Simulation summary

Q: What does MACE-MPA-0 (machine-learned potential) give for SrMnWO6 (P312) (remark: without LO-TO splitting)?
A: The maximum zone-center phonon frequency (no LO-TO splitting) is 737 cm⁻¹.

Task: estimate the HSE06 result for CsTlLi₂Br₄ (No. 121).
Answer: calculated min. direct gap 4.756 eV

Q: What does HSE06 give for RbMgCuTe₂ (No. 119)?
A: The calculated band gap E_g is 2.60 eV.

Q: What does TM give for ordered Mo₀.₃₇₅W₀.₆₂₅ (No. 229) (on the lattice of Nb3W5)?
A: The calculated band gap E_g is 0.00 eV.

Q: What does AM05 give for ordered Ga₀.₂₅Al₀.₇₅Sb₀.₂₅P₀.₂₅As₀.₅ (No. 44) (Imm2 order with 100% unlike pairs) (remark: doubtful: it includes the strain energy of another functional's geometry)?
A: The E_form is -0.30 eV atom⁻¹.

Q: What does r2SCAN give for Mn₇Fe₂O₆ (No. 12) (on the lattice of Mn7Ga2O6)?
A: The total magnetic moment per atom is 2.17 μB/atom.

Task: estimate the mTASK result for rocksaline MgMoN₂.
Answer: median ħω of optical transitions 5.431 eV

Task: estimate the HISS result for ordered Cd₂Se₀.₅S₀.₅Po (No. 40) (remark: doubtful: it includes the strain energy of another functional's geometry).
Answer: total energy with respect to the I4̄-ordered phase 11.96 meV atom⁻¹

Q: What does HSE06 give for Sr2BiPO6 (Cmc21)?
A: The D_calc is 5.269 g/cm^3, the mean distance to the closest neighbouring atom is 1.916 Å, the a-axis lattice constant is 9.311 Å, the b-axis length is 12.31 Å, the c-axis lattice parameter is 5.623 Å and the mean bond length between the Sr site and its 7 nearest neighbours is 2.619 Å.

Q: What does PBEsol give for TiMn2Al (P4/mmm)?
A: The E_form is -0.32 eV atom⁻¹.

Q: What does r2SCAN give for NaZn₂AlSe₄ (No. 121)?
A: The bulk modulus K is 52 GPa.

Q: What does r2SCAN give for Pt₇In₃ (No. 12)?
A: The a-axis lattice constant is 14.58 Å, the b-axis length is 4.081 Å, the c-axis lattice parameter is 5.724 Å, the D_calc is 17.15 g/cm^3, the mean distance to the closest neighbouring atom is 2.797 Å and the ∠(a, c) of the conventional cell is 103.5 deg.

Q: What does PBEsol give for CaSb₄ (No. 14)?
A: The shear modulus (VRH average) is 8.26 GPa, the E_VRH is 22.46 GPa, the Hill-averaged Poisson ratio is 0.360, the longitudinal sound velocity v_l (polycrystalline) is 2.743 km/s and the polycrystalline transverse sound velocity is 1.284 km/s.

Q: What does BEEF-vdW give for CH₄P₂S (No. 18) (at 0.5 GPa)?
A: The calculated band gap E_g is 1.28 eV.

Task: estimate the vdW-DF-cx result for VZnBi (No. 139) (remark: doubtful: the average over energy may be far from the value at the Fermi level itself, and can even change the other way).
Answer: electronic density of states near the Fermi level (within about 0.2 eV) 0.695 states/eV per atom

Task: estimate the PBEsol result for Co₈NiPt (No. 156).
Answer: V/N 11.0 Å³ per atom

Task: estimate the PBEsol result for Li2CoCrO4 (C2/m) (+0.5% uniaxial strain along [001]).
Answer: maximum site-projected spin moment 2.588 Bohr magnetons, energy difference ΔE with respect to the unstrained lattice 0.136 meV atom⁻¹ and uniaxial normal stress (compression negative) 1.351 GPa

Q: What does r2SCAN+D3(BJ) give for H2MgF4 (C2/m)?
A: The softest optical mode frequency at q = 0 (negative if unstable) is -124.3 cm⁻¹.

Q: What does PET-OMat-S (machine-learned potential) give for Ca7Bi3O2 (I4/mmm) (+0.8% biaxial strain in the (001) plane)?
A: The energy difference ΔE with respect to the unstrained lattice is 0.790 meV atom⁻¹ and the avg. in-plane stress (+ = tension) is 0.607 GPa.

Task: estimate the MS-B86bl result for YbNi₂As₂ (No. 139).
Answer: electronic density of states near the Fermi level (within about 0.2 eV) 0.457 states/eV per atom

Task: estimate the HSE06 result for BaBi2Al2O7 (R32).
Answer: a-axis lattice constant 5.525 Å, c-axis lattice parameter 24.26 Å, D_calc 5.604 g/cm^3 and mean distance to the closest neighbouring atom 1.891 Å

Q: What does PBEsol give for Ba₃SrTaNbO₉ (No. 156) (+3% biaxial strain in the (0001) plane, other dimensions held)?
A: The calculated min. direct gap is 3.064 eV.

Q: What does PBEsol give for Ni2Ge (P-62m) (remark: doubtful)?
A: The bulk modulus K is 192 GPa.

Q: What does vdW-DF2 give for CdGa4Sb4S (R3m) (+1.6% uniaxial strain along [11-20])?
A: The energy difference ΔE with respect to the unstrained lattice is 1.089 meV atom⁻¹ and the uniaxial normal stress (compression negative) is 0.787 GPa.

Q: What does optB88-vdW give for RuGa (No. 71)?
A: The V/N is 14.8 Å³ per atom.
When RuGa (Pm-3m) is measured, the volume is 13.64 Å³/atom (diffraction).

Task: estimate the r2SCAN result for Ba₂CdN₂ (No. 139) (+1% uniaxial strain along [110], other dimensions held).
Answer: mean distance to the closest neighbouring atom 2.278 Å, shortest bond length from Ba to its first coordination sphere 2.606 Å and maximum distance from Ba to its first-shell neighbors 2.606 Å

Task: estimate the PBEsol result for CoPt₃Ni₄ (No. 123).
Answer: V/N 12.3 Å³ per atom

Task: estimate the evGW0@r2SCAN result for Ca3ZrTi2O9 (P-3m1).
Answer: calculated band gap E_g 4.46 eV

Q: What does HSE06 give for MgZn₅S₆ (No. 21) (-1% uniaxial strain along [001])?
A: The absorption edge at α = 10 μm⁻¹ is 4.826 eV, the R at 589 nm is 15.55 %, the refractive index n (λ = 589 nm) is 2.302, the optical extinction coefficient at a wavelength of 589 nm is 0.000, the refractive index n (λ = 193 nm) is 3.150 and the optical extinction coefficient at a wavelength of 193 nm is 0.833.

Q: What does HSE06 give for Sr2Cu2MgO2Se2 (I4/mmm) (at 4 GPa)?
A: The a-axis lattice constant is 4.024 Å, the c-axis lattice parameter is 17.91 Å, the D_calc is 5.916 g/cm^3, the mean distance to the closest neighbouring atom is 2.348 Å, the shortest bond length from Mg to its first coordination sphere is 2.012 Å and the maximum distance from Mg to its first-shell neighbors is 2.012 Å.

Q: What does B1WC give for SrGaTaSe₅ (No. 15)?
A: The calculated min. direct gap is 0.253 eV.

Q: What does LDA give for GeBrF₃ (No. 36) (at 3 GPa)?
A: The calculated min. direct gap is 2.924 eV.